Compound	Space group	System	Method	Remark	Result	experimental value
vysotskite (PdS)	P42/m	-	vdW-DF-cx	-	cell parameter a 6.428 Å; cell length c 6.607 Å	a = 6.44, c = 6.64 Å (PdS type)
spinel cadmium ferrite	Fd-3m	structure optimized with r2SCAN+U	G₀W₀@HSE06	-	calculated minimum direct band gap 4.21 eV	CdFe2O4 (alloy, Fd-3m): smallest direct gap 2.1 eV (film, 130 nm, optical absorption)
cubic europium(II) fluoride	-	-	r²SCAN, Reuss's bound at 300 K	-	compression modulus 72 GPa	bulk modulus 64.4 GPa (fluorite, 300 K, adiabatic, ultrasonic pulse)
α-zinc molybdate	-	-	r²SCAN0	-	calculated minimum direct band gap 6.45 eV	optical gap 3.96 eV (roughly, as the cut-off of a 2 mm thickness, at an unstated temperature, by optical transmission, on a single crystal)
LaTi2Al20	Fd-3m	-	LAK	-	volume per atom 17 Å3/atom	volume 17.52 Å³/atom (298 K, diffraction)
ytterbium orthovanadate	I41/amd	-	SCAN	-	volume per atom 13 Å3/atom	volume 12.87 Å³/atom (diffraction)
niobium pentaiodide	P-1	geometry optimized at the r²SCAN+rVV10 level	HSE06	-	calculated minimum direct band gap 1.41 eV	-
Re4Si7	Cm	-	MS2	-	enthalpy of formation -0.3 eV/atom	-
Cu	Fm-3m	-	vdW-DF3-opt2	-	longitudinal sound speed 4.94 km s⁻¹; transverse sound speed cT 2.42 km s⁻¹; ΘD 350 K	longitudinal speed of sound 4660 m/s (ultrasonic), transverse speed of sound 2325 m/s, or 2.325 km/s (298 K, annealed), Debye temperature 345 K (0 K, from elastic constants)
hashemite (barium chromate)	-	-	rVV10	-	calculated minimum direct band gap 2.76 eV	band gap 2.63 eV
L21 Ru2TiGe	-	-	optB86b-vdW	-	cell parameter a 6.044 Å	a = 6.034 Å (polycrystal, 300 K, powder X-ray diffraction)
copper(I) thiocyanate	Pbca	-	rev-vdW-DF2	-	volume per atom 16 Å3/atom	volume 16.53 Å³/atom (diffraction)
Be4B	P4/nmm	-	optB88-vdW	-	cell parameter a 3.342 Å; cell length c 6.995 Å	a = 3.38, c = 7.06 Å (295 K)
tarapacaite (potassium chromate)	-	-	r²SCANh	the highest of several in any direction	longitudinal optical phonon frequency at the Γ point 1012 cm⁻¹	-
delta-molybdenum mononitride	P63mc	-	revPBE	-	net magnetization 0.0 μB/atom	-
zinc-blende ZnTe	-	-	BLYP	-	zone-center transverse-optic mode frequency ωTO 152 cm⁻¹	zone-centre TO phonon 177 cm⁻¹ (300 K)